How well do first-principles methods describe LuB2C2 (P4/mbm)?

Lattice constant c
- calculated, r2SCAN meta-GGA: 3.453 Å
- measured: 3.453 Å (X-ray powder diffraction)
- measured: 3.447 Å (neutron powder diffraction)

Lattice constant a
- calculated, r2SCAN meta-GGA: 5.307 Å
- measured: 5.321 Å (neutron powder diffraction)

Volume
- calculated, GGA-PBEsol: 9.48 Å³/atom
- calculated, MS-B86bl: 9.768 Å³/atom
- calculated, PET-OMat-S (machine-learned potential): 9.731 Å³/atom
- calculated, r2SCAN meta-GGA: 9.68 Å³/atom
- calculated, MACE-MPA-0 (machine-learned potential): 9.519 Å³/atom
- calculated, GGA-PBE: 9.78 Å³/atom
- calculated, SCAN: 9.617 Å³/atom
- calculated, PET-MAD-S 1.6 (machine-learned potential): 9.765 Å³/atom
- calculated, DFT-LDA: 9.225 Å³/atom
- calculated, r2SCAN+rVV10: 9.61 Å³/atom
- measured: 9.76 Å³/atom (diffraction)